Calculated properties

1. FeCo3Pd2 (space group No. 10): DFT (PBEsol) magnetic moment 1.43 μB/atom
2. V2ZnPd5 (space group No. 139): vdW-DF2 magnetic moment 0.56 μB/atom
3. LuFeNO (space group No. 123): WC magnetic moment 0.96 μB/atom
4. BaMoPO6 (space group P312): DFT (r2SCAN) (remark: not the ground state) magnetic moment 0.11 μB/atom
5. Cr3Al (space group Fm-3m): DFT (r2SCAN) (remark: doubtful) magnetic moment 0.75 μB/atom
6. Sc3FeO (space group No. 221), -1.5% biaxial strain in the (111) plane, other dimensions held: SOGGA11 magnetic moment 0.22 μB/atom
7. TiAu2 (space group No. 139), +1.2% biaxial strain in the (100) plane: DFT (LDA) magnetic moment 0.09 μB/atom
8. VMn2Zn (space group No. 123): AM05 (remark: doubtful) magnetic moment 0.84 μB/atom
9. CoNi2 (space group Fmmm): PBEsol+SOC magnetic moment 0.96 μB/atom
10. ordered Co2Ge0.5Si0.5 (space group No. 123): hybrid DFT (HSE06) magnetic moment 0.88 μB/atom
11. Fe2CoPt3 (space group No. 10): DFT (r2SCAN) magnetic moment 1.62 μB/atom
12. L10 CoPt, -1% uniaxial strain along [001]: hybrid DFT (HSE06) magnetic moment 1.27 μB/atom; vs experiment: unstrained CoPt (P4/mmm): net moment = 1.2 μB/atom
13. TaCo2Ni (space group No. 123): r²SCAN+rVV10 magnetic moment 0.22 μB/atom
14. AgCoP (space group No. 129): PBEsol+SOC magnetic moment 0.16 μB/atom
15. TaVTi4Ga2 (space group No. 139), +2% biaxial strain in the (001) plane: v2-sregTM magnetic moment 0.26 μB/atom
16. K2RbErI6 (space group R3): hybrid DFT (HSE06) magnetic moment 0.30 μB/atom
17. HFeO2 (space group No. 1): hybrid DFT (HSE06) magnetic moment 0.00 μB/atom
18. FeInAl2 (space group I4/mmm): DFT (LDA) magnetic moment 0.01 μB/atom
19. VAuAl (space group No. 194): r²SCAN+rVV10 (remark: not the ground state) magnetic moment 0.88 μB/atom
20. SrFeN (space group No. 129): hybrid DFT (HSE06) magnetic moment 1.05 μB/atom
21. RuNiPt2 (space group Fm-3m): DFT (r2SCAN) magnetic moment 0.71 μB/atom
22. CoNi2Ga (space group No. 123), -3% uniaxial strain along [001], other dimensions held: WC magnetic moment 0.47 μB/atom
23. GdCuMnGe2 (space group No. 119): DFT (PBEsol) magnetic moment 2.03 μB/atom
24. MnCuGa (space group No. 194): mBEEF magnetic moment 1.21 μB/atom